First-principles data

formula  space group  system  experiment  functional  remark  calculated band gap [eV]
Eu3S4  I-43d  -  optical gap = 1.7 eV (Th3P4 type, optical absorption edge)  PBE+D3  -  0.00
Cr2SiO4  Fddd  -  -  PBE0  -  4.69
Zn2In2S5  R3m  -  band gap = 2.5 eV (IIIa, 300 K, direct, E perpendicular to c, reflection)  HSE06  -  0.78
wurtzite ZnO  P63mc  on the r2SCAN structure  band gap = 3.2 eV (wurtzite)  an optimally tuned hybrid with spin-orbit coupling  -  3.22
Hg3Cs2S4  Ibam  -  band gap = 2.81 eV (direct)  r²SCANh  -  2.88
In2La2BaS7  Pbam  on the r2SCAN structure  -  G0W0 from r²SCAN  -  2.60
Cs3Sb2Br9  P-3m1  -  optical gap = 2.31 eV (layered vacancy-ordered perovskite, powder, UV-vis reflectance)  HSEsol  -  2.36
PbCsI2Br  Pnma  -  -  HSE06, corrected for spin-orbit coupling  -  1.33
orpiment (As2S3)  -  on the r2SCAN+rVV10 structure  band gap = 2.6 eV (monoclinic)  G0W0 from HSE06  -  3.20
Zn2MoO7Te  P21  -  -  r²SCAN0  -  5.97
ZnMn2As2  P-3m1  on the r2SCAN structure  -  G0W0 from HSE06  -  1.16
monoclinic CrCl3  -  on the r2SCAN+U+rVV10 structure  optical gap = 3.1 eV (monoclinic layered, optical transmission)  PBE0  -  4.64
half-Heusler SnPtHf  -  -  -  r²SCAN+D4  -  1.06
cubic Mg2Ge  -  on the r2SCAN structure  band gap = 0.55 eV (polycrystal, thermal gap, extrapolated to 0 K)  G0W0 from r²SCAN  -  0.76
CsCl-type TlBr  Pm-3m  on the r2SCAN+rVV10 structure  band gap = 2.68 eV (CsCl type, indirect)  r²SCAN0  -  3.41
magnesiochromite (Cr2MgO4)  -  -  Cr2MgO4 (Fd-3m): optical gap = 1.95 eV (nanostructure, diffuse reflectance)  B3LYP  -  4.86
chalcopyrite AlCuTe2  -  -  band gap = 2.06 eV (approximate)  HSE06, corrected for spin-orbit coupling  -  2.02
rutile FeF2  -  -  -  r²SCAN+D3  D3 may have made this false  1.28
Sn2P2Se6  P21/c  -  band gap = 1.73 eV (single crystal)  OFR2  -  1.18
CaI2  P-3m1  -  band gap = 6.0 eV  vdW-DF-cx  -  3.46
Ag2CrO4  Pnma  -  band gap = 1.69 eV (orthorhombic, powder, 300 K, UV-vis diffuse reflectance)  HSEsol  -  2.67
ZnCr2O4  Fd-3m  on the r2SCAN+U structure  -  r²SCAN0  -  6.11
orthorhombic GeS  -  on the r2SCAN+rVV10 structure  band gap = 1.8 eV (orthorhombic)  G0W0 from HSE06  -  1.94
Co4Nb2O9  P-3c1  -  -  HSEsol  -  3.13